Calculated properties

- AlBAs$_2$ [#115]: PBEsol hole mass (harmonic mean over directions) 0.218 m_e, shear modulus (Hill average) 62.07 GPa, Young's modulus (Hill average) 153.1 GPa, elastic constant C11 186.9 GPa, elastic constant C12 26.64 GPa
- magnesium germanium nitride [#166]: PBEsol hole mass (harmonic mean over directions) 0.694 m_e, shear modulus (Hill average) 152.8 GPa, Young's modulus (Hill average) 364.5 GPa, elastic constant C11 454.1 GPa, elastic constant C12 114.0 GPa
- TiSiC2 [P3m1], +2% uniaxial strain along [0001], other dimensions held: GLLB-SC (remark: doubtful) hole mass (harmonic mean over directions) 0.619 m_e
- SnSiO$_4$ [#65]: PBE hole mass (harmonic mean over directions) 1.377 m_e
- SnSi$_5$ [#119], +3% equibiaxial strain in (001), other strain components zero: PBEsol (remark: doubtful: the gap is so narrow that the bands may be inverted) hole mass (harmonic mean over directions) 0.169 m_e
- InAl2P2As [I-4m2]: revTPSS hole mass (harmonic mean over directions) 0.260 m_e
- 2H-stannic sulfide, biaxially strained by +0.75% in the (0001) plane: PBE+D3(BJ) (remark: doubtful) hole mass (harmonic mean over directions) 0.563 m_e
- Al3P2Sb [I-4m2]: PBEsol (remark: doubtful) hole mass (harmonic mean over directions) 0.272 m_e
- Ba2AsCl [R-3m], on the lattice of Ba2PCl: PBEsol (remark: doubtful) hole mass (harmonic mean over directions) 1.033 m_e
- antifluorite dirubidium selenide: r2SCAN (remark: doubtful) hole mass (harmonic mean over directions) 2.671 m_e
- rock-salt SrS [Fm-3m]: PBE hole mass (harmonic mean over directions) 0.526 m_e
- α-elemental boron [#166], biaxially strained by -2% in the (0001) plane: vdW-DF2 hole mass (harmonic mean over directions) 0.279 m_e; vs measured: unstrained B (β-rhombohedral, R-3m): hole mass 1.8 m_e
- lithium niobite (LiNbO$_2$), at p = 4 GPa: PBEsol hole mass (harmonic mean over directions) 0.625 m_e
- 3C-carborundum, -2.4% [110] uniaxial strain: PBEsol hole mass (harmonic mean over directions) 0.505 m_e, shear modulus (Hill average) 189.7 GPa, Young's modulus (Hill average) 449.1 GPa, energy relative to the unstrained cell 9.089 meV/atom, uniaxial stress, positive in tension -11.70 GPa; vs measured: unstrained SiC (3C, F-43m): hole mass 0.45 m_e; unstrained SiC (F-43m): Young's modulus 490 GPa (whiskers, mostly beta); unstrained SiC (zinc blende (3C, beta), F-43m): shear modulus 192 GPa (quoted earlier experiment)
- GeSiC2 [P-4m2], +1% uniaxial strain along [001], other dimensions held: mBJ+SOC hole mass (harmonic mean over directions) 0.438 m_e
- lithium fluoride [#225], +1.5% strain along the [001] axis, no transverse cell relaxation: PBEsol (remark: doubtful) hole mass (harmonic mean over directions) 2.253 m_e